Simulation summary

Formula	Symmetry	Case	Method	Remark	Calculated smallest direct gap [eV]	experiment
rhombohedral Ca2NH	R-3m	-	hybrid DFT (HSE06)	-	2.986	-
orthorhombic Ba2PbF6(001)	Immm	19.2 Å slab	hybrid DFT (HSE06)	-	6.298	-
monoclinic In2F3(010)	C2/m	6.5 Å slab	hybrid DFT (HSE06)	-	2.185	-
trigonal In2TeSe	P-3m1	sheet, 2-layer	GW (G0W0 from HSE06)	-	2.206	-
tetragonal Ba4PBiO(100)	I4mm	10.2 Å slab	hybrid DFT (HSE06)	-	0.708	-
orthorhombic In2SnTeO8	Cmmm	-	DFT (LDA)	-	0.715	-
monoclinic BaC2(010)	C2/c	7.1 Å slab	hybrid DFT (HSE06)	doubtful: the cells may differ in a second way, such as a distortion that only some of them made, so their differences needn't come from the stated change	3.223	-
monoclinic Ge11C	C2	-	WC	doubtful: the gap is so narrow that the bands may be crossed or inverted	0.224	-
MgCd2Hg2Te5	R3m	-	r²SCAN+D4	-	0.443	-
monoclinic LaCoC2	Cc	-	HLE17	-	0.449	-
monoclinic IrSiTe(010)	P2_1/c	6.3 Å slab	DFT (LDA)	-	0.263	-
GeS	P63mc	sheet, 1 layer	DFT (LDA)	-	2.573	bulk GeS (Pnma): smallest direct gap 1.6 eV (single crystal, room-temperature absorption)
monoclinic InGa2Al2P5(010)	Cm	7.8 Å slab	HISS	-	2.591	-
orthorhombic MoSTe	Pmmn	sheet, 2-layer	HSE06+D3	-	1.635	-
monoclinic Ag2HgGeS3Se	Cm	-	HISS+SOC	-	1.478	-
orthorhombic In2BPAs2(100)	Imm2	7.6 Å slab	DFT (r2SCAN)	doubtful: the gap is so narrow that the bands may be crossed or inverted	0.433	-
Ag5Te2Se	C2/c	(110) surface, 8.7 Å film	r²SCAN+D3(BJ)-ATM	doubtful: the gap is so narrow that the bands may be crossed or inverted	0.066	-
SrHfP2	R3m	(11-20) surface, 9.6 Å film	DFT (r2SCAN)	doubtful: the gap is so narrow that the bands may be crossed or inverted	0.128	-
tetragonal LaVO4(001)	I4_1/a	14.8 Å slab	hybrid DFT (HSE06)	-	4.620	-
tetragonal Tl2ZnF4(001)	I4/mmm	20.7 Å slab	hybrid DFT (HSE06)	-	5.005	-
In2AlSb3	Imm2	(010) surface, 6.8 Å film	vdW-DF3-opt2	-	0.782	-
tetragonal TiS(110)	I4_1md	11.3 Å slab	DFT (PBEsol)	doubtful: the gap is so narrow that the bands may be crossed or inverted	0.080	-
MgZn3Te4	P3m1	(11-20) surface, 8.7 Å film	hybrid DFT (HSE06)	-	3.026	bulk MgZn3Te4 (alloy, F-43m): band gap 2.4 eV (UV-vis-NIR transmittance)
monoclinic Y2Sc5N7(100)	C2/m	10.2 Å slab	HISS+SOC	-	2.502	-